Computed values

zinc-blende gallium antimonide, P = 4 GPa; WC (remark: doubtful); average electron effective mass: 0.02 m₀ [observed: GaSb (F-43m) at ambient pressure: electron mass 0.042 m_e]
B1 calcium oxide, (001) biaxial strain, ε = +2.4%; DFT-PBEsol; average electron effective mass: 0.56 m₀ [observed: unstrained CaO (phase not stated): electron mass 0.68 m_e (700 to 800 K, polaron, Hall mobility)]